[HISS] Rh₄NiCu₅ (P3m1, #156), +1% biaxial strain in the (0001) plane, other dimensions held: calculated band gap = 0.00 eV
[HSE06] Ag2ZnSiO4 (Pc), +1.5% biaxial strain in the (010) plane: calculated smallest direct gap = 2.356 eV
[r2SCAN+SOC] LuIrAl (P6̄2m, #189), -1.2% biaxial strain in the (0001) plane: volume = 18.1 Å³ per atom
[r2SCAN] BeZnSn₂As₄ (I4̄2m, #121): volume = 23.8 Å³ per atom
[PBEsol] NaMg₂InSe₄ (Ama2, #40): mean electron effective mass = 0.16 electron masses
[WC] NbPt₂ (Immm, #71): density of states within about 0.2 eV of the Fermi level = 0.548 states/eV per atom, mean Fermi velocity = 6.127 10⁵ m/s
[HSE06] Ru₄Ir₅ (I4/mmm, #139): lowest optical phonon at the zone centre (negative if imaginary) = 130.1 cm⁻¹
[rSCAN] TaRuCo₂ (P4/mmm, #123), +2.4% uniaxial strain along [100], other dimensions held: density of states within about 0.2 eV of the Fermi level = 0.988 states/eV per atom, mean Fermi velocity = 3.290 10⁵ m/s
[PET-OMat-S (machine-learned potential)] AuPd₂NiSn₂ (P3m1, #156): volume = 17.1 Å³ per atom
[PBE0-1/3] alpha-germanium monosulfide: calculated smallest direct gap = 3.003 eV, median energy of the optical transitions = 6.323 eV [measured: smallest direct gap 1.7 eV (single crystal, 20 K, photoreflectance)]
[HSE06+D3] Mg₂CdI₆ (C2/m, #12), at 2 GPa: calculated smallest direct gap = 3.445 eV
[PBEsol] Cd2HgTe3 (I4/mmm): formation energy = -0.19 eV per atom
[HSE06] K2GeClBr5 (I4mm): mean electron effective mass = 0.40 electron masses
[r2SCAN] Hf2Ti2In (Pmmm), -2% biaxial strain in the (001) plane: calculated band gap = 0.00 eV
[HLE17] Re₂MoTe₆ (C2/m, #12): density of states within about 0.2 eV of the Fermi level = 0.700 states/eV per atom
[GW (G₀W₀@PBEsol)] C₃H₁₂AlN (R3m, #160), at 3 GPa: calculated smallest direct gap = 8.214 eV
[HSE06] CsTlSnF6 (P312): calculated smallest direct gap = 6.328 eV
[PET-OMat-S (machine-learned potential)] HfIrSb (P4/nmm, #129): volume = 22.4 Å³ per atom
[PBEsol] CsGeBiCl₆ (P312, #149): mean electronic relative permittivity = 3.292, long-wavelength refractive index (mean over directions) = 1.814, birefringence (extraordinary less ordinary index) = -0.220
[LDA] AgWP2S6 (P2/c) (remark: doubtful: it includes the strain energy of another functional's geometry): formation energy = -0.40 eV per atom
[MACE-MPA-0 (machine-learned potential)] CaAl₂S₄ (calcium thioaluminate) (I422, #97): formation energy = -1.38 eV per atom
[HSE06+D3] C₆H₆S₆ (P2₁/c, #14): calculated smallest direct gap = 3.552 eV, hole mass (harmonic mean over directions) = 3.624 m_e
[r2SCAN] RbAu₂PSe₄ (I222, #23): hole mass (harmonic mean over directions) = 0.630 m_e
[PET-MAD-S 1.6 (machine-learned potential)] VTi5C6 (C2/m): formation energy = -0.98 eV per atom